| formula | symmetry | system | lab value | theory | remark | result |
|---|---|---|---|---|---|---|
| Ag2ClBr | Fmm2 | (010) face, t_film = 17.7 Å | - | HSEsol | - | IP 6.99 eV |
| Sn2Pt7PdZr8Ge2Si4 | Cm | - | - | DFT-r2SCAN | - | directional harmonic mean hole mass ⟨1/mh*⟩⁻¹ 0.436 m_0; mixing energy relative to Zr4Pt4SnGeSi2 and Zr4Pd4SnGeSi2 in the Pm structure 1.914 meV/atom |
| BaAg2AlSe4 | I222 | - | - | PET-MAD-S 1.6 (machine-learned potential) | doubtful | ΔHf -1.01 eV per atom |
| CoYSb2 | P4/nmm | (100) face, t_film = 8.5 Å | - | DFT-PBEsol | - | work function φ 3.97 eV |
| Ti3La4O12 | R-3 | - | band gap = 3.95 eV (powder, diffuse reflectance onset) | DFT-HSE06 | - | calculated maximum gap around the Fermi energy 4.572 eV; calculated energy separation between the highest filled and lowest empty states 4.572 eV |
| Mn2TaB4 | Immm | P_B (3-fold site), 1/20 substitution | - | DFT-PBEsol | - | lattice parameter along the a axis 3.048 Å; b-axis lattice constant 3.138 Å; lattice constant c 12.84 Å; average bond length at the dopant site (3 nearest neighbors) 1.978 Å; relative change in mean atomic volume 2.196 % |
| Sc3GaAl4N8 | Cm | neutral Sc interstitial, 32-atom cell, from the pure elements | - | MS1 | doubtful: it includes the strain energy of another functional's geometry | formation enthalpy 5.34 eV |
| NbSe2IBr | P-1 | - | - | HSE12s | - | calculated band-gap energy 1.77 eV |
| Ni6Ga8Al | R-3 | (0001) surface, 9.7 Å film | - | DFT-HSE06 | doubtful | DOS within ~0.2 eV of EF 0.277 states/eV per atom |
| MnCuSrTe3 | P2_1/m | - | - | DFT-r2SCAN | - | magnetic moment per atom 0.69 μ_B/atom |
| GaIn5TeSe5 | - | V_In^{0} (site 3 of 5) in a sheet, 36-atom cell, μi = μi(pure element) | - | DFT-PBEsol | - | formation enthalpy 2.23 eV |
| InCo2Hf2 | P4/mbm | - | - | DFT-r2SCAN | - | DOS within ~0.2 eV of EF 0.801 states/eV per atom |